Calculations on wurtzite indium arsenide (+0.5% biaxial strain in the (0001) plane) with PBEsol yield a volume per atom of 28 Å^3/atom. In the lab, unstrained InAs (F-43m) shows a volume of 27.79 Å³/atom (diffraction).
Calculations on RhCu2Al6 (No. 12) (-1% uniaxial strain along [100]) with PBE yield a volume per atom of 17 Å^3/atom.
Calculations on Ca2Ni2Zn (C2/c) with PBE yield a volume per atom of 19 Å^3/atom.
Calculations on Ag3Ga3Sn2 (No. 25) (at 2 GPa) with PET-OMat-S (machine-learned potential) yield a volume per atom of 20 Å^3/atom.
Calculations on beta-silicon carbide with PET-OMat-S (machine-learned potential) yield a volume per atom of 10 Å^3/atom. Measurements on it find a volume of 10.35 Å³/atom (diffraction).
Calculations on sodium hydroxide (No. 57) (+1.5% biaxial strain in the (010) plane) with MACE-MPA-0+D3(BJ) (machine-learned potential) (remark: doubtful: it relaxed to a cell whose proportions differ from the given one's by over 8%) yield a volume per atom of 10 Å^3/atom. Measurements on unstrained NaOH (P21/m) find a volume of 10.98 Å³/atom (diffraction).
With LDA, we obtain for InGaO3 (R32) a volume per atom of 11 Å^3/atom. As measured, InGaO3 (P63/mmc) has a volume of 11.42 Å³/atom (diffraction).
With PBE, we obtain for Ag3Cu3Sn2 (Amm2) (+2% biaxial strain in the (010) plane) a volume per atom of 17 Å^3/atom.